First-principles data

- Na3AgBr4 (space group Pm-3m): HSE06 calculated least direct gap 4.08 eV
- Zn5SbTe3Br (space group P1): HSE06 calculated least direct gap 2.04 eV
- Sr2Sb2O2Se3 (space group C2/c): HSE06 calculated least direct gap 1.71 eV [measured: Sr2Sb2O2Se3 (P21/c): band gap = 1.72 eV (powder, diffuse reflectance)]
- Li3MgNpO6 (space group C2): r2SCAN calculated least direct gap 1.23 eV
- K2NaAs (space group Cmcm): HSE06 calculated least direct gap 0.68 eV, density 2.13 g/cm³, energy above competing phases 47 meV/atom
- Na2Mg(PO4)F (space group Pbcn): HSE06 calculated least direct gap 6.78 eV
- PbZr(PO4)2 (space group I-4m2): HSE06 calculated least direct gap 2.92 eV
- MgCrMoO4 (space group P-4m2): r2SCAN+U calculated least direct gap 2.79 eV
- Rb2SnAs2 (space group Ibam): HSE06 calculated least direct gap 1.87 eV
- BaSn2P2 (space group R-3m): HSE06 calculated least direct gap 0.19 eV
- BiBr2F (space group Cmc21): optB86b-vdW calculated least direct gap 1.78 eV
- Pb3O2(SO4) (space group P21/m): HSE06 calculated least direct gap 3.94 eV